First-principles data

[PBE+rVV10L] wurtzite InP: direction-averaged hole mass mh (harmonic mean) = 0.132 m0; vs lab value: InP (P63mc): hole mass 0.81 m_e (nanostructure, along c, magneto-photoluminescence up to 29 T)
[GGA-PBE] InScAl2N4 (space group P3m1), +2% biaxial strain in the (10-10) plane: direction-averaged hole mass mh (harmonic mean) = 0.760 m0, strain energy = 8.576 meV atom⁻¹, avg. in-plane stress (+ = tension) = 5.389 GPa
[PBE+D3] alpha-Ga4GeO8 (space group C2/m, No. 12): direction-averaged hole mass mh (harmonic mean) = 3.126 m0
[optB88-vdW] ZrHfO4 (space group I-4m2), -1.5% biaxial strain in the (001) plane (remark: doubtful): direction-averaged hole mass mh (harmonic mean) = 2.175 m0
[GGA-PBEsol] ilmenite-type MnGeO3 (space group R-3) (remark: doubtful): direction-averaged hole mass mh (harmonic mean) = 2.410 m0
[mBJ] CdSnO3 (space group C2/m, No. 12) (remark: doubtful): direction-averaged hole mass mh (harmonic mean) = 2.551 m0
[GGA-PBEsol] SnSi3C4 (space group Amm2), +0.8% uniaxial strain along [100]: direction-averaged hole mass mh (harmonic mean) = 0.449 m0, strain energy = 0.829 meV atom⁻¹, tension-positive uniaxial stress = 2.902 GPa
[r²SCAN] Pb2HfSnO6 (space group P4/mmm) (remark: doubtful): direction-averaged hole mass mh (harmonic mean) = 1.692 m0
[GGA-PBE] NaLiNb2O6 (space group R3), +1.5% biaxial strain in the (0001) plane, other dimensions held (remark: doubtful): direction-averaged hole mass mh (harmonic mean) = 2.872 m0
[LDA] AgHgSbS3 (space group Cc): direction-averaged hole mass mh (harmonic mean) = 0.405 m0
[non-SCC DFTB+LJ (tight binding)] rhombohedral MoS2, uniaxial [11-20] strain of +0.8%: direction-averaged hole mass mh (harmonic mean) = 0.635 m0; vs lab value: unstrained MoS2 (2H, P63/mmc): hole mass 0.8 m_e (in the basal plane, 20 K, ARPES)
[LDA] GeBi4Te7 (space group P-3m1, No. 164): direction-averaged hole mass mh (harmonic mean) = 0.069 m0
[GGA-PBEsol] LiAg3Cl4 (space group C2/m, No. 12), +3% biaxial (001) strain at constant perpendicular cell length (remark: doubtful): direction-averaged hole mass mh (harmonic mean) = 1.070 m0
[r2SCAN+D3(BJ)] Sn3SiS4Se4 (space group P-3m1): direction-averaged hole mass mh (harmonic mean) = 0.522 m0
[GGA-PBE] MgGeO3 (space group R32) (remark: doubtful): direction-averaged hole mass mh (harmonic mean) = 2.510 m0
[GGA-PBE] MgZnSe2 (space group Cmmm, No. 65): direction-averaged hole mass mh (harmonic mean) = 0.614 m0, polycrystalline shear modulus in the Voigt-Reuss-Hill approximation = 12.75 GPa, Young's modulus (Voigt–Reuss–Hill average) = 35.02 GPa, Poisson's ratio (Voigt–Reuss–Hill average) = 0.374, polycrystalline longitudinal elastic wave velocity vl = 4.037 km/s